## NbNO [I41md], at 4 GPa
GLLB-SC results
calculated energy gap: 2.64 eV
expt.: NbNO (P21/c): band gap = 2.1 eV (film)

## ordered Mo0.5W0.5S2 [P-6m2], -1% biaxial strain in the (0001) plane
DFT (r2SCAN) results
calculated energy gap: 0.96 eV
expt.: unstrained Mo0.5W0.5S2 (alloy, P63/mmc): band gap = 1.4 eV (photoluminescence at ambient conditions)

## fluorite-type CoSi2 [Fm-3m], -1.5% uniaxial strain along [110]
DFT (PBE) results
calculated energy gap: 0.00 eV

## Co2NiSn2S2 [C2/m], +2% uniaxial strain along [001]
DFT (PBEsol) results
calculated energy gap: 0.00 eV